DFT results

| crystal | symmetry | case | method | remark | result | expt. |
|---|---|---|---|---|---|---|
| NiCu₃In₂ | P-3m1, No. 164 | -1.2% biaxial strain in the (10-10) plane | r2SCAN meta-GGA | - | unit-cell parameter c 5.346 Å; D_calc 9.299 g/cc; average nearest-neighbor distance 2.609 Å; shortest In–neighbor distance in the first coordination shell 2.597 Å; longest In–neighbour distance in the first coordination sphere 3.212 Å; strain perpendicular to the (10-10) plane 2.070 % | - |
| Fe₆ZnGe | P4/mmm, No. 123 | +1.6% biaxial strain in the (001) plane, other dimensions held | DFT (PBEsol) | - | DOS near EF (about ±0.2 eV) 0.524 states/eV per atom; spin polarization near EF -16.86 %; maximum site-projected spin moment 2.487 μ_B; strain energy 6.845 meV atom⁻¹; avg. in-plane stress (+ = tension) 5.985 GPa | - |
| Zn₃Si₂GeP₆ | C2, No. 5 | - | PET-MAD-S 1.6+D3(BJ) (machine-learned potential) | - | VRH shear modulus G 51.22 GPa; E_VRH 127.6 GPa; Γ-point frequency of the computational cell's topmost phonon branch 475.5 cm-1; alloy formation enthalpy from the P-4m2 parent compounds ZnGeP₂ and ZnSiP₂ -0.941 meV atom⁻¹; Poisson's ratio from the Hill-averaged bulk and shear moduli 0.245; longitudinal wave speed cL in a polycrystal 6.377 km s⁻¹ | - |
| TiNbNi₈Ga₂ | P-1, No. 2 | - | DFT (PBEsol) | doubtful: the average over energy may be far from the value at the Fermi level itself, and can even change the other way | DOS near EF (about ±0.4 eV) 0.682 states/eV per atom | - |
| In4AlAs4Sb | R3m | +0.75% shear strain between [1-100] and [11-20] | r2SCAN meta-GGA | without LO-TO splitting | maximum zone-center phonon frequency (no LO-TO splitting) 357 cm-1 | - |
| Be₃HgTe₄ | P-43m, No. 215 | - | DFT-LDA | - | frequency of the lowest Γ-point optical mode (negative values denote imaginary frequencies) 52.57 cm-1; Δn (ne − no) 0.000 | - |
| DyAg₃Ga₂ | P6/mmm, No. 191 | - | HSE06 hybrid DFT | doubtful | DOS near EF (about ±0.2 eV) 0.974 states/eV per atom; spin polarization near EF -61.81 % | - |
| PdPtSn₂S₈ | P-1, No. 2 | +3.6% biaxial strain in the (100) plane | rev-vdW-DF2 | - | computed direct band gap 0.608 eV | - |
| Ruddlesden-Popper strontium orthotitanate | I4/mmm, No. 139 | - | r2SCAN meta-GGA | - | Γ-point frequency of the computational cell's topmost phonon branch 822.2 cm-1 | - |
| Ba3Zr2PbO9 | P-3m1 | -1.5% biaxial strain in the (0001) plane | vdW-DF-cx | - | computed direct band gap 3.335 eV | - |
| In₅AlP₆ | P3m1, No. 156 | - | DFT-LDA | - | cell volume per atom 24.0 Å³ per atom | - |
| Li₃BrCl₂ | Imm2, No. 44 | - | DFT (PBEsol) | - | Γ-point frequency of the computational cell's topmost phonon branch 378.9 cm-1 | - |
| Ta₁₀MoW | C2/m, No. 12 | -1.5% biaxial strain in the (001) plane | r2SCAN meta-GGA | - | length of lattice vector a 5.624 Å; lattice parameter b 9.085 Å; unit-cell parameter c 8.618 Å; D_calc 16.64 g/cc; average nearest-neighbor distance 2.786 Å; shortest Mo–neighbor distance in the first coordination shell 2.761 Å | - |
| BeZn3SeTe3 | Pmm2 | - | PET-OMat-S (machine-learned potential) | - | cell volume per atom 26.2 Å³ per atom | - |
| V₅Al | Cmmm, No. 65 | - | PBEsol+DMFT | - | maximum long-time d-shell magnetic moment in the paramagnetic phase 0.398 μ_B; largest unscreened (instantaneous) d-shell local moment 1.958 μ_B; quasiparticle mass enhancement factor m*/mb 1.331 | - |
| YGa₄N₅ | I4/m, No. 87 | on the lattice of ScGa4N5 | DFT (PBEsol) | - | frequency of the lowest Γ-point optical mode (negative values denote imaginary frequencies) -97.79 cm-1 | - |
| rhombohedral bismuth(III) telluride | R-3m, No. 166 | -3% uniaxial strain along [11-20] | GFN1-xTB (tight binding) | - | cell volume per atom 30.0 Å³ per atom | unstrained Bi2Te3 (R-3m): volume 33.95 Å³/atom (diffraction) |
| Fe₃Co₂ | Fmmm, No. 69 | - | r2SCAN meta-GGA | - | DOS near EF (about ±0.4 eV) 0.484 states/eV per atom; spin polarization near EF -45.45 %; maximum site-projected spin moment 2.879 μ_B | - |
| KNaCu2Br4 | I222 | - | DFT (PBEsol) | without LO-TO splitting | maximum zone-center phonon frequency (no LO-TO splitting) 304 cm-1 | - |
| Sc₆NiPd₂Zn₃ | Cmmm, No. 65 | - | HSE06 hybrid DFT | - | bulk elastic modulus 94 GPa | - |
| LaBr₂Cl | Cmcm, No. 63 | - | r2SCAN meta-GGA | - | hole effective mass mh* harmonically averaged over directions 0.869 mₑ; VRH shear modulus G 9.21 GPa; E_VRH 23.76 GPa; Γ-point frequency of the computational cell's topmost phonon branch 220.8 cm-1; Poisson's ratio from the Hill-averaged bulk and shear moduli 0.290; longitudinal wave speed cL in a polycrystal 2.647 km s⁻¹ | - |
| SeO₂ (selenium(IV) oxide) | Pmc2₁, No. 26 | +2% uniaxial strain along [010] | HSE06+D3 | - | computed direct band gap 5.553 eV | - |
| IrAsS | P2₁3, No. 198 | on the lattice of IrSbS | HSE06 hybrid DFT | - | computed Eg 2.31 eV | - |
| CaZnTa₂N₂O₄ | I-42m, No. 121 | - | mBEEF | - | E_form -2.00 eV atom⁻¹ | - |